Computed values

PBE predicts that TiAgAl₂ in P4/mmm has a volume of 16.3 Å³/atom.
PET-OMAD-S (machine-learned potential) gives Cu3Au-type PtCu₃ (under 12 GPa) a volume of 11.6 Å³/atom.
PBE+D3(BJ) gives antifluorite Na₂Se in Fm3̄m a volume of 25.0 Å³/atom. When it is measured, the volume is 26.31 Å³/atom (diffraction).
RPBE predicts that cubic BaF₂ has a volume of 21.5 Å³/atom. In the lab, it shows a volume of 19.86 Å³/atom (diffraction).
PBEsol gives Ga₃AlSb₄ in R3m a volume of 28.8 Å³/atom.
PBEsol gives MgZnTe2 in P-4m2 (-1.5% biaxial strain in the (001) plane) a volume of 30.1 Å³/atom.
RPBE predicts that NbP in Cmcm has a volume of 15.6 Å³/atom.
PBEsol gives AgCuSn₂ in P3̄m1 a volume of 20.4 Å³/atom.